We ran r²SCAN+rVV10 on Fe6PtAu (space group P4/mmm) and found that its mean density of states in a window of roughly ±0.4 eV centred on EF is 0.833 states/eV per atom, its spin polarization near the Fermi level is -69.87 % and its maximum atom-resolved spin moment is 2.989 μ_B.

When In4AsN3 (space group Pm-3m) is calculated with GGA-PBEsol (remark: doubtful: the cell and its end members may not have kept one structure), the ΔE_mix vs. Fm-3m InN and Fm-3m InAs is 399.0 meV atom⁻¹.

We ran PBE+D3(BJ) on an isolated sheet of ScNbS4 (space group P2/m) (layer count 1) and found that its cleavage energy Ecl is 0.48 J m-2.

We ran MACE-MPA-0 (machine-learned potential) on a neutral N monovacancy (site 6 of 8) in Si5GeN8 (space group Pm) (relative to the pure elements, supercell of 28 atoms) and found that its defect formation enthalpy ΔHf is 4.68 eV.

We ran PET-OMat-S (machine-learned potential) on the (11-20) facet of Hg2AsI (space group R3m) (film thickness 8.9 Å) and found that its specific surface energy is 0.02 J m-2.

We ran GGA-PBEsol on Ti4CN (space group Cmmm) and found that its mean density of states in a window of roughly ±0.2 eV centred on EF is 0.574 states/eV per atom.

Experimentally, AgGaO2 (Pna21) has a volume of 13.59 Å³/atom (293 K, diffraction). We ran MACE-MPA-0 (machine-learned potential) on silver gallium oxide (space group P3m1) and found that its volume is 13.9 Å3/atom.

When a neutral C self-interstitial in diamond (carbon) (relative to the pure elements, supercell of 32 atoms) is calculated with LCBOP (force field), the defect formation enthalpy ΔHf is 10.06 eV.

When silver antimony telluride (space group R-3m) is calculated with r²SCAN, the mean density of states in a window of roughly ±0.4 eV centred on EF is 0.193 states/eV per atom.

We ran GGA-PBE on the (11-20) facet of GaAlP2 (space group R3m) (film thickness 7.8 Å) and found that its E_vac − E_CBM is 4.22 eV.

When InGa3Se2S2 (space group P3m1) is calculated with MACE-MPA-0+D3(BJ) (machine-learned potential), the Voigt–Reuss–Hill shear modulus is 22.68 GPa, the Young's modulus (Voigt–Reuss–Hill average) is 56.26 GPa, the single-crystal elastic constant C11 is 85.44 GPa, the single-crystal elastic constant C12 is 26.31 GPa, the single-crystal elastic constant C13 is 10.46 GPa and the single-crystal elastic constant C33 is 65.76 GPa.

When WMoO6 (space group P4cc) is calculated with r²SCAN, the volume is 13.6 Å3/atom.